{"compound": "Na2PtF6", "space_group": "P321", "method": "r²SCAN", "maximum thickness-mode coupling k_t² for longitudinal bulk acoustic waves [%]": 0.1, "largest d_33 over all crystal orientations [pC/N]": 1.6, "maximum longitudinal piezoelectric constant e_33 [C/m2]": 0.04, "maximum effective transverse piezoelectric coefficient e31,f [C/m2]": 0.06, "highest longitudinal piezoelectric g constant [mV m/N]": 40.0, "maximum piezoelectric energy-harvesting FOM (e31,f)²/(ε_0ε_r) [GPa]": 0.1}
{"compound": "ScSiB", "space_group": "#109", "method": "PBEsol", "volume [A^3/atom]": 12.6}
{"compound": "Hf4CuSi4", "space_group": "#12", "method": "r²SCAN", "volume [A^3/atom]": 16.3, "lab value": "volume = 16.43 Å³/atom (296 K, diffraction)"}
{"compound": "CsIO2F2", "space_group": "#29", "method": "r²SCAN", "high-frequency dielectric constant": 2.72}
{"compound": "D022 TaNi3", "method": "r²SCAN", "RMS Fermi velocity v_F,rms [10⁵ m/s]": 4.87}
{"compound": "MoOsB2C", "space_group": "#186", "method": "PBE", "heat of formation [eV atom⁻¹]": -0.07}
{"compound": "Zr3NbN4", "space_group": "Pm-3m", "method": "anisotropic Eliashberg theory in PBEsol", "T_c (aniso. Eliashberg) [K]": 18.4}
{"compound": "KNH2", "space_group": "#11", "method": "r2SCAN+rVV10", "volume [A^3/atom]": 12.7, "lab value": "volume = 13.86 Å³/atom (diffraction)"}
{"compound": "MgIr2Zn", "space_group": "#225", "method": "a learned potential, quasi-harmonic to first order, on a structure that the potential relaxed and DFT didn't", "MLIP-predicted CLTE at T = 300 K, averaged over the three axes [×10⁻⁶ K⁻¹]": 10.9, "mean linear thermal expansion coefficient from 300 to 1000 K predicted by a machine-learning potential [×10⁻⁶ K⁻¹]": 11.4, "average Grüneisen parameter at 300 K from a machine-learning potential": 2.20, "constant-volume temperature derivative of pressure at 300 K from a machine-learned force field [MPa/K]": 5.98, "axial thermal expansivity along a at T = 300 K using a machine-learned force field [×10⁻⁶ K⁻¹]": 10.9, "α_b (300 K, MLIP) [×10⁻⁶ K⁻¹]": 10.9}
{"compound": "LiSrAs", "space_group": "#62", "method": "r2SCAN+rVV10", "mass density [g cm⁻³]": 4.10, "ΔE vs. competing phases [meV per atom]": -75, "E_coh per atom [eV atom⁻¹]": 3.43}
{"compound": "RbSb(BF4)F3", "space_group": "P213", "method": "r²SCAN", "net spin moment [Bohr magnetons per atom]": 0.00}
{"compound": "TlDyP2Se6", "space_group": "#4", "method": "r2SCAN+rVV10", "mass density [g cm⁻³]": 5.81, "ΔE vs. competing phases [meV per atom]": -44}
{"compound": "BiAuO2", "space_group": "#15", "method": "HSE06", "calculated band gap [eV]": 1.36}
{"compound": "CsPd5CdS2", "space_group": "#123", "system": "wavelength: 633, thickness: 10", "method": "PBEsol, from the optical spectrum", "Drude plasma frequency [eV]": 2.75}
{"compound": "olivine-type Li2ZnI4", "method": "r2SCAN+rVV10", "mass density [g cm⁻³]": 4.49, "ΔE vs. competing phases [meV per atom]": 1, "E_coh per atom [eV atom⁻¹]": 2.60}
{"compound": "ZrGe2", "space_group": "Cmcm", "method": "r2SCAN+rVV10", "mass density [g cm⁻³]": 7.24, "ΔE vs. competing phases [meV per atom]": -58, "E_coh per atom [eV atom⁻¹]": 5.36, "DOS(E_F) [per eV per atom]": 0.26}
{"compound": "SnSb2Te3I2", "space_group": "R-3m", "method": "r2SCAN+rVV10", "calculated Kane parameter E_p for the transition across the lowest direct bandgap [eV]": 0.44}
{"compound": "Mg4Al3Ge4", "space_group": "#12", "system": "wavelength: 300, thickness: 10", "method": "PBEsol", "smallest principal value of ħω_p [eV]": 3.78, "reflectance at 300 nm [%]": 76, "negative of the ratio of the real to the imaginary part of the permittivity at 300 nm": 1.60, "CIELAB L*": 85, "a* (+ red, − green)": -2, "b*": -4}
{"compound": "HfRh", "space_group": "Pm-3m", "method": "r2SCAN, from the optical spectrum", "Drude plasma frequency [eV]": 7.09}
{"compound": "Na24BeTe7F12", "space_group": "#156", "method": "r2SCAN, at 300 K with vibrations", "equilibrium volume at 300 K (r2SCAN + phonons) [A^3/atom]": 19.57}
{"compound": "Na7SbS6", "space_group": "R3", "method": "r²SCAN", "calculated Kane parameter E_p for the transition across the lowest direct bandgap [eV]": 0.24}
{"compound": "PbHfO3", "space_group": "Pbam", "method": "r2SCAN, averaged at 300 K", "avg. m_h* [m0]": 0.85}
{"compound": "BaZnH4", "space_group": "#216", "method": "r²SCAN", "volume [A^3/atom]": 14.7}
{"compound": "Ga3AsS3", "space_group": "#31", "method": "r2SCAN with spin-orbit coupling", "CBM Rashba splitting parameter calculated with r²SCAN [eV Å]": 0.01, "valley splitting energy at the top of the valence band with the r2SCAN meta-GGA [meV]": 0.000}